Computed values

zinc blende GeSn (110) surface, film thickness: 11.0 Å, termination: H / AM05 / electron affinity (EA): 3.98 eV
rutile GeO2 (110) surface (space group P42/mnm, tetragonal), 12.7-Å-thick slab / HSE06@PBE / electron affinity (EA): 6.35 eV
InN3ScY (010) surface (space group Imm2, orthorhombic), 7.1-Å-thick slab / HSE06 hybrid DFT / electron affinity (EA): 2.11 eV
GaLiS2 (100) surface (space group Pmn21, orthorhombic), 17.1-Å-thick slab / DFT-LDA / electron affinity (EA): 4.01 eV
β-NaS (11-20) surface, 4.5-Å-thick slab / r2SCAN meta-GGA / electron affinity (EA): 1.79 eV
Ge2SiSn (11-20) surface (space group R3m, rhombohedral), film thickness: 8.2 Å, termination: H / DFT (PBEsol) / electron affinity (EA): 3.52 eV
Zn2SSe (space group R3m), (11-20) surface, 3.9 Å film / DFT (PBE) / electron affinity (EA): 3.37 eV
ClCuGaP (11-20) surface (space group R3m, rhombohedral), 7.7-Å-thick slab / RPBE / electron affinity (EA): 3.49 eV
Ga2NAs (space group P3m1), (11-20) surface, 7.1 Å film / DFT (PBEsol) / electron affinity (EA): 4.37 eV
BrInO (space group Pmmn, orthorhombic), 2D form, 2-layer slab / r2SCAN+rVV10 / electron affinity (EA): 4.80 eV
HgZnS2 (space group P3m1), (11-20) surface, 5.9 Å film / AM05 / electron affinity (EA): 3.76 eV
Al2AsGaSb2 (11-20) surface (space group P3m1, trigonal), 6.4-Å-thick slab / HSE06@PBE / electron affinity (EA): 4.57 eV
Al2LiNaO4 (010) surface (space group C2/m, monoclinic), 4.3-Å-thick slab / HSE06@PBE / electron affinity (EA): 2.20 eV
HfS2, neutral hafnium monovacancy in a sheet, 36 atoms per supercell / DFT (PBE) / electron affinity (EA): 5.07 eV
InBNP (space group P3m1), (11-20) surface, 5.1 Å film / DFT (PBE) / electron affinity (EA): 4.57 eV
Sb4Se3Te3 (110) surface (space group P-1, triclinic), 7.0-Å-thick slab / HSE06 hybrid DFT / electron affinity (EA): 4.09 eV
BrIK2 (110) surface (space group P4/mmm, tetragonal), 14.8-Å-thick slab / r2SCAN meta-GGA / electron affinity (EA): 1.50 eV
alpha-O2Pt (space group P-3m1, trigonal), 2D form, 1L / DFT-LDA / electron affinity (EA): 5.61 eV
Al5Ga3Te4Se4, neutral Se vacancy (site 2 of 3) in a sheet, 32-atom cell / HSE06@PBE (remark: doubtful) / electron affinity (EA): 4.03 eV
AlAs2Ga2N (100) surface (space group I-4m2, tetragonal), 3.7-Å-thick slab / DFT-LDA / electron affinity (EA): 4.52 eV
LiN3Si2 (110) surface (space group Cmc21, orthorhombic), 4.6-Å-thick slab / PBE+D3(BJ) / electron affinity (EA): 1.95 eV
O2SZn3 (110) surface (space group Cmc21, orthorhombic), 5.2-Å-thick slab / PBE0@PBE / electron affinity (EA): 3.71 eV
BaCClNS (010) surface (space group P21/m, monoclinic), 4.6-Å-thick slab / DFT (PBEsol) / electron affinity (EA): 2.34 eV
rock salt PbSe (110) surface (space group Fm-3m, cubic), 11.0-Å-thick slab / rVV10 / electron affinity (EA): 4.60 eV [experiment: PbSe (Fm-3m): electron affinity = 4.2 eV]
BiSScTe2, 2D form / r2SCAN meta-GGA (remark: doubtful) / electron affinity (EA): 5.06 eV
CdMgTe2 (11-20) surface (space group P3m1, trigonal), 6.9-Å-thick slab / HSE06@PBE / electron affinity (EA): 3.21 eV
AsBeLi (100) surface (space group P4/nmm, tetragonal), 5.6-Å-thick slab / HSE06@PBE / electron affinity (EA): 3.49 eV
AsHg3ISSe3 (space group P63mc, hexagonal), 2D form, 1L / r2SCAN+D3(BJ) (remark: doubtful) / electron affinity (EA): 3.81 eV
MgNSe3, 2D form / DFT (PBEsol) / electron affinity (EA): 5.37 eV
HgSSeZn (11-20) surface (space group R3m, rhombohedral), 4.1-Å-thick slab / PW91 / electron affinity (EA): 3.80 eV
β-Ga2O3 (space group C2/m), (100) surface, 11.9 Å film / RPBE / electron affinity (EA): 4.78 eV [experiment: electron affinity = 4 eV (single crystal, (100) face, photoemission spectroscopy)]
Ge (001) surface (space group Cmcm, orthorhombic), film thickness: 13.2 Å, termination: H / DFT (PBE) (remark: doubtful: the k-points may have missed a band edge, or a crossing of bands) / electron affinity (EA): 3.56 eV